According to SevenNet-l3i5 (machine-learned potential), NbTi6Mo (P4/mmm) has an atomic volume of 16.8 A^3/atom.
At the GAM level, Ba<sub>2</sub>LaCoO<sub>6</sub> (Fm-3m) shows an atomic volume of 15.4 A^3/atom.
At the rev-vdW-DF2 level, Pd<sub>5</sub>SnTe<sub>2</sub> (I4/mmm) shows an atomic volume of 19.8 A^3/atom.
At the PET-OMAD-S (machine-learned potential) level, WTi<sub>2</sub>Si<sub>2</sub>C<sub>5</sub> (R3m) (at 5 GPa) shows an atomic volume of 11.6 A^3/atom.
According to PET-OMat-S (machine-learned potential), HfTi<sub>3</sub>O<sub>8</sub> (Cm) (-2% biaxial strain in the (001) plane) has an atomic volume of 12.1 A^3/atom.
At the GGA-PBEsol level, Mg<sub>5</sub>CdS<sub>2</sub>Se<sub>4</sub> (P1) shows an atomic volume of 25.2 A^3/atom.
According to MACE-MPA-0 (machine-learned potential), Nb7Ni (I4/mmm) has an atomic volume of 17.3 A^3/atom.
According to GGA-PBEsol, UCo2Si2 (Fmmm) (+1% biaxial strain in the (001) plane) has an atomic volume of 14.0 A^3/atom.
At the SevenNet-0+D3(BJ) (machine-learned potential) level, beta-acetonitrile (C<sub>2</sub>H<sub>3</sub>N) (at 4 GPa) shows an atomic volume of 7.9 A^3/atom. In the lab, C2H3N (Cmc21) at ambient pressure shows a volume of 10.74 Å³/atom (206 K, diffraction).
At the MS2 level, HfTaVN<sub>3</sub> (P3m1) shows an atomic volume of 10.2 A^3/atom.
According to rev-vdW-DF2, 2H-NbS<sub>2</sub> (+0.75% biaxial strain in the (0001) plane) has an atomic volume of 19.0 A^3/atom.
According to r²SCAN, CsLiZnF<sub>6</sub> (P-31c) has an atomic volume of 16.3 A^3/atom.